When Nb8C5 [R-3m] is calculated with SevenNet-l3i5 (machine-learned potential), the bulk modulus K is 188 GPa.

When an atomically thin sheet of TiSSe is calculated with LDA, the density of states within about 0.2 eV of the Fermi energy is 0.251 states/eV per atom.

We ran LDA on ZrMoSiN [R3m] and found that its atomic volume is 13.7 Å3/atom.

We ran SevenNet-0 (machine-learned potential) on TiNbMo2 [Imm2] (-0.75% biaxial strain in the (001) plane) and found that its elastic strain energy is 1.044 meV per atom and its average of the two in-plane principal stresses (tension taken as positive) is -1.345 GPa.

When Au4OS [P-43m] is calculated with MACE-MPA-0 (machine-learned potential), the enthalpy of formation is -0.03 eV/atom.

When TaSi4C5 [P3m1] is calculated with LDA, the density of states within about 0.2 eV of the Fermi energy is 0.279 states/eV per atom.

We ran SCAN on Pb2RuNbO6 [P4/mmm] and found that its theoretical VBM–CBM gap is 0.00 eV.

When V4Ni4GeSi3 [Pm] is calculated with PBEsol, the density is 6.829 g/cm^3, the average nearest-neighbor distance ⟨dNN⟩ is 2.329 Å, the a-axis lattice constant is 5.952 Å, the lattice parameter b is 3.523 Å, the unit-cell parameter c is 6.904 Å and the lattice angle β of the conventional cell is 90.00 degrees.

When SrCdZnAs2 [P3m1] (+2% biaxial strain in the (0001) plane) is calculated with PBEsol (remark: without LO-TO splitting), the maximum zone-center phonon frequency (no LO-TO splitting) is 180 1/cm.

When Li2SnN2 [P-3m1] (+2.25% shear strain between [0001] and [1-100]) is calculated with PBEsol, the theoretical lowest direct bandgap is 2.255 eV.

When germanium(IV) nitride (Ge3N4) [P31c] (-2.4% biaxial strain in the (0001) plane) is calculated with PBE, the average of the two in-plane principal stresses (tension taken as positive) is -8.309 GPa.

When beta-cristobalite silicon dioxide [Fd-3m] (+2.4% uniaxial strain along [111], other dimensions held) is calculated with PET-OMAD-S+D3(BJ) (machine-learned potential) (remark: without LO-TO splitting), the maximum zone-center phonon frequency (no LO-TO splitting) is 1152 1/cm. Measurements on unstrained SiO2 (rutile (stishovite), P42/mnm) find a highest zone-centre phonon of 967 cm⁻¹ (Raman scattering).